- GaSb, (110) slab, ca. 13 Å thick, outermost antimony exchanged for arsenic: GGA-PBEsol computed band gap 0.37 eV
- Y3AgAu2Mg3 in Amm2: r²SCAN mean atomic volume 22.7 Å³/atom
- monoclinic ordered W0.5Mo0.5Te2 in Cm, free-standing 2D crystal, 4 monolayers: rVV10 cleavage energy 0.46 J/m2
- α-LiAlO2 in R-3m, (11-20) surface, 5.6 Å film: rSCAN ionisation energy 6.29 eV
- trigonal SbI3, free-standing 2D crystal, 1 monolayer: HSE computed band gap 2.77 eV [experiment: bulk SbI3 (R-3): band gap 2.1 eV (single crystal, 295 K, optical absorption)]
- β-AlGaO3, (100) surface, t_film = 5.9 Å: GGA-PBEsol ionisation energy 7.22 eV
- Ca2AsH in P4/mmm, Ge substituting for As, 1 in 8: r²SCAN (remark: doubtful) net μ_spin per cell 0.333 μB, maximum local spin moment 0.104 μB
- tetragonal Fe2Pt3Ni3 in P-4m2, neutral nickel antisite on the iron site (Ni_Fe) (next to 4 Ni and 8 Pt), biaxially strained by -2% in the (001) plane, supercell of 32 atoms, pure-element chemical potentials: GGA-PBEsol defect formation enthalpy ΔHf 0.13 eV
- CdHgSeTe in P3m1, (11-20) surface, 4.6 Å film: LDA ionisation energy 5.74 eV
- Li8S3O in Pm-3m: HSE06+D3(BJ) computed widest DOS gap near the Fermi level EF 4.098 eV, computed energy gap between occupied and unoccupied states 4.098 eV
- monoclinic TiGeSi in C2/c, (001) surface, t_film = 10.8 Å: LDA (remark: doubtful: it includes the strain energy of another functional's geometry) surface formation energy 2.03 J/m2
- tetragonal RhCo4 in I4/m, (110) surface, t_film = 7.9 Å: r²SCAN (remark: doubtful: it includes the strain energy of another functional's geometry) surface formation energy 2.59 J/m2
- monoclinic ordered Ga0.6Al0.4As in Cm, substitutional silicon on the gallium site (Si_Ga) (site 1 of 3), 1 of 9 replaced: r²SCAN unit cell dimension a 7.002 Å, unit cell dimension b 4.015 Å, c lattice constant 16.43 Å, average distance from the dopant site to its 4 nearest neighbors 2.409 Å, volumetric strain based on volume per atom 0.245 %
- hexagonal Th2Ni17 in P63/mmc, neutral nickel antisite on the thorium site (Ni_Th) (18-fold site), 38-atom supercell, Th-rich conditions: GGA-PBEsol defect formation enthalpy ΔHf 5.50 eV
- rutile GeO2, (001) surface, t_film = 7.2 Å: PBE0@PBE E_vac − E_CBM 5.76 eV
- NiAl2 in P-3m1, Ge substituting for Al, 1 in 18: LDA density of states N(E) averaged over approximately EF ± 0.4 eV 0.409 states/eV per atom